Calculated properties

| crystal | space group | system | functional | remark | result | experiment |
|---|---|---|---|---|---|---|
| Sc4MoAl3 | I4/mmm | - | DFT-PBEsol | - | volume 18.6 Å³ per atom | - |
| AgSbS3 | Cmcm | - | DFT-HSE06 | - | computed band gap 0.28 eV | - |
| ordered Ga0.75Al0.25P | P-4m2 | +1.5% equibiaxial strain in (001), other strain components zero | DD-r2SCANH | - | computed band gap 2.22 eV | - |
| Si1 Sr1 Zn1 | P6_3/mmc | constrained to the BaZnSi lattice | DFT-PBEsol | - | density of states within about 0.2 eV of the Fermi level 0.334 states/eV per atom; Drude plasma energy (mean over directions) 2.610 eV; Drude plasma energy (in the basal plane) 3.024 eV; Drude plasma energy (along c) 1.465 eV; resistivity times mean free path, ρλ (mean over directions) 34.46 10⁻¹⁶ Ω m²; resistivity times mean free path, ρλ (in the basal plane) 26.34 10⁻¹⁶ Ω m² | - |
| Sn2Ge3 | C2/m | - | SOGGA | - | density of states within about 0.2 eV of the Fermi level 0.051 states/eV per atom | - |
| Cd1 Ga1 Ni2 | P4/mmm | - | DFT-HSE06 | without LO-TO splitting | highest zone-center phonon frequency 221 cm⁻¹ | - |
| O1 Zn1 | - | - | DFT-r2SCAN | - | lowest optical phonon at the zone centre (negative if imaginary) 92.09 cm⁻¹ | - |
| Al6 Co1 Ir2 Ti3 | Cmmm | - | DFT-HSE06 | - | computed band gap 0.00 eV | - |
| B3 BeSe | - | +1% (001) biaxial strain | DFT-r2SCAN | without LO-TO splitting | highest zone-center phonon frequency 489 cm⁻¹ | BeSe (F-43m): highest zone-centre phonon = 501 cm⁻¹ (film, Raman scattering) |
| TiSi6C7 | R3m | - | PET-OMAD-S (machine-learned potential) | - | shear modulus (Hill average) 122.1 GPa; Young's modulus (Hill average) 304.8 GPa; elastic constant C11 424.1 GPa; elastic constant C12 109.0 GPa; elastic constant C13 69.84 GPa; elastic constant C33 473.6 GPa | - |
| ordered In0.25Al0.75P | P-4m2 | at 1 GPa | DFT-r2SCAN | without LO-TO splitting | highest zone-center phonon frequency 467 cm⁻¹ | - |
| Ag2 Cd1 Cl6 Pb1 | R3 | - | DFT-PBEsol | - | shear modulus (Hill average) 7.25 GPa; Young's modulus (Hill average) 20.60 GPa; elastic constant C11 55.37 GPa; elastic constant C12 39.95 GPa; elastic constant C13 38.05 GPa; elastic constant C33 49.29 GPa | - |
| Y2AlInO6 | Cm | -3% biaxial strain in the (100) plane, other dimensions held | DFT-r2SCAN | - | lowest optical phonon at the zone centre (negative if imaginary) 90.34 cm⁻¹ | - |
| Al3 Ge1 Sc2 | R-3m | - | HISS | without LO-TO splitting | highest zone-center phonon frequency 460 cm⁻¹ | - |
| Ti2NbFe2Pd | I4/mmm | - | DFT-HSE06 | - | density of states within about 0.4 eV of the Fermi level 0.437 states/eV per atom | - |
| As1 Au1 Sr1 | P-6m2 | - | BEEF-vdW | - | volume 26.1 Å³ per atom | - |